| Crystal | Space group | System | Theory | Remark | Result | measured |
|---|---|---|---|---|---|---|
| normal spinel magnesium gallate | - | - | PBEsol | - | calculated band gap 3.0 eV | - |
| high-pressure clinoenstatite (MgSiO3) | C2/c | - | PBEsol | - | ⟨dNN⟩ (Si site, 4-fold coordination) 1.651 Å | - |
| Hf2ZrCN2 | P-3m1 | +3% uniaxial strain along [0001] | PBEsol | - | calculated band gap 0.0 eV | - |
| SnV3Ge4 | P-43m | - | PBE+rVV10L | - | volume 24 Å^3/atom | - |
| Nb2WCrN4 | Amm2 | - | PBEsol | - | magnetization M 0.2 μB per atom | - |
| Sn3SSe5 | P3m1 | +2% biaxial strain in the (0001) plane | r²SCAN | - | calculated band gap 0.6 eV | unstrained Sn3SSe5 (alloy, P-3m1): optical gap 1.41 eV (300 K, piezoreflectance) |
| NbC | P63mc | - | r²SCAN | - | E_f -0.2 eV atom⁻¹ | NbC (Fm-3m): formation enthalpy -138.9 kJ/mol, or -0.7198 eV/atom (298 K) |
| tantalum pentoxide | Cmmm | -2% biaxial strain in the (100) plane | PBEsol | - | unit-cell edge length a 3.902 Å; b 12.75 Å; lattice parameter c 3.791 Å; density 7.779 g/cm³; average nearest-neighbor distance ⟨dNN⟩ 1.923 Å; minimum first-shell distance around Ta 1.890 Å | unstrained Ta2O5 (rhombic): density 8.2 g/cm³ |
| Pt2Ru2GeSi3 | Pm | -3% biaxial strain in the (001) plane | r²SCAN | - | unit-cell edge length a 5.499 Å; b 3.104 Å; lattice parameter c 6.564 Å; density 11.10 g/cm³; average nearest-neighbor distance ⟨dNN⟩ 2.403 Å; minimum first-shell distance around Si 2.375 Å | - |
| Sc4GaN5 | R-3m | - | LDA | doubtful: the gap is so narrow that the bands may be inverted | hole conductivity effective mass (directional harmonic mean) 0.628 m_e | - |
| Al2PAs | P3m1 | +2.4% shear strain between [1-100] and [0001] | mBJ | doubtful | average electron effective mass 0.35 m_e | - |
| ScInAl2N4 | Aem2 | - | PBE | - | E_f -1.0 eV atom⁻¹ | - |